Calculated properties

* monoclinic Zn2Sn2As3Sb [C2], ε_biax = -1.6% in the (001) plane: r2SCAN (remark: without LO-TO splitting) highest Γ-point phonon frequency 236 cm^-1
* tetragonal HfTiWPd [P4mm], in the HfTiNbPd lattice: SOGGA11 density of states within about 0.2 eV of the Fermi energy 0.731 states/eV per atom, average vF 3.868 10⁵ m/s
* monoclinic aluminum tantalate (AlTaO4) [C2/c]: HSE06 (remark: doubtful) theoretical band gap Eg 5.34 eV
* rhombohedral Li3NbS3Te [R3m], ε_biax = -1% in the (0001) plane: PBEsol strain energy Es 0.275 meV/atom, average of the two in-plane principal stresses (tension taken as positive) -0.154 GPa
* tetragonal Ba2PtH4 [I4/mmm]: HSE06 average electron effective mass 0.50 m_e
* SC16 GaAs [Pa-3], +0.75% biaxial strain in the (111) plane: PBEsol volume 21.0 Å3/atom; vs experiment: unstrained GaAs (F-43m): volume = 22.59 Å³/atom (diffraction)
* trigonal HfSSe [P3m1]: HISS theoretical band gap Eg 1.01 eV
* tetragonal YbPt2Si2 [I4/mmm]: MACE-MPA-0 (machine-learned potential) heat of formation -0.97 eV/atom
* Co2NbSi2 [Fmmm]: r2SCAN a-axis lattice constant 5.092 Å, lattice constant b 5.094 Å, c lattice constant 9.691 Å, crystallographic density Dx 7.053 g/cc, mean nearest-neighbour distance 2.320 Å, average bond length from Nb to its 16 closest atoms 2.908 Å
* tetragonal Ag4IrCu [I422], in the Mg4IrCu lattice: rev-vdW-DF2 density of states within about 0.2 eV of the Fermi energy 0.504 states/eV per atom
* tetragonal TiTaMg2 [P4/mmm]: HSE06 (remark: doubtful) heat of formation 0.27 eV/atom
* In2SeS [Pmn21]: r2SCAN (remark: without LO-TO splitting) highest Γ-point phonon frequency 314 cm^-1
* monoclinic HgZn2CdSSe3 [Cm]: r2SCAN average electron effective mass 0.09 m_e
* Sr2SbBr [P4/mmm]: SOGGA (remark: without LO-TO splitting) highest Γ-point phonon frequency 150 cm^-1
* cubic LaPt3 [Pm-3m]: SG4 density of states within about 0.2 eV of the Fermi energy 0.639 states/eV per atom
* orthorhombic chromium disilicide (CrSi2) [Fddd]: HSE06 maximum first-shell bond length around silicon 2.527 Å
* tetradymite (Bi2Te2S), strained +2.25% in shear between [1-100] and [0001]: rVV10 lowest optical-branch frequency at the BZ center (negative for an imaginary mode) 34.11 cm^-1
* rhombohedral HgZn4S2Te3 [R3m]: MS0 (remark: doubtful: it includes the strain energy of another functional's geometry) heat of formation -0.45 eV/atom
* tetragonal Li2Be2PAs [P4mm]: M06-2X theoretical smallest direct gap 4.107 eV
* trigonal In2PAs [P3m1]: PET-OMat-S (machine-learned potential) volume 28.0 Å3/atom
* rhombohedral Mg3ZnSi2O8 [R-3m], in the Mg3ZnGe2O8 lattice: HSE06 theoretical band gap Eg 5.14 eV
* hexagonal MnAu5 [P-62m], strained +2.25% in shear between [0001] and [1-100]: HSE06 theoretical band gap Eg 0.00 eV
* Ag2HgGeSe3Te [Cm]: PBEsol Hill shear modulus 14.22 GPa, Young's modulus E in the Hill approximation 38.70 GPa, Poisson's ratio (Hill) 0.361, speed of sound (longitudinal, polycrystalline) 3.159 km/s, shear sound speed (polycrystalline) 1.473 km/s, Debye characteristic temperature from elastic data 164.5 K
* tetragonal Fe4Ga3 [I4/mmm], in the Fe4Al3 lattice: r2SCAN theoretical band gap Eg 0.00 eV